According to r2SCAN, hexagonal MoRu5 [P-62m, hexagonal] (remark: without LO-TO splitting) has a highest Γ-point phonon frequency of 239 cm-1. According to r2SCAN, trigonal HgCuSe2 [P3m1, trigonal] (remark: without LO-TO splitting) has a highest Γ-point phonon frequency of 202 cm-1. According to PBEsol, cubic TaPtCu4 [F-43m, cubic] (remark: without LO-TO splitting) has a highest Γ-point phonon frequency of 393 cm-1. At the PET-OMat-S+D3(BJ) (machine-learned potential) level, 3R-indium monoselenide (remark: without LO-TO splitting) shows a highest Γ-point phonon frequency of 221 cm-1. In experiments on it, the highest zone-centre phonon is 225 cm⁻¹ (γ (3R), single crystal, A1 nonpolar mode, Raman scattering). According to r2SCAN, MgZnSn2As4 [I-4] (remark: without LO-TO splitting) has a highest Γ-point phonon frequency of 305 cm-1. According to PBEsol, VHfCN [P4/nmm] (remark: without LO-TO splitting) has a highest Γ-point phonon frequency of 740 cm-1. At the PET-MAD-S 1.6+D3(BJ) (machine-learned potential) level, In3GaSe3S [Cm] (remark: without LO-TO splitting) shows a highest Γ-point phonon frequency of 291 cm-1. At the r2SCAN level, wurtzite cadmium telluride (+3% shear strain between [11-20] and [1-100]) (remark: without LO-TO splitting) shows a highest Γ-point phonon frequency of 142 cm-1. In the lab, unstrained CdTe (F-43m) shows a highest zone-centre phonon of 141 cm⁻¹ (Raman scattering).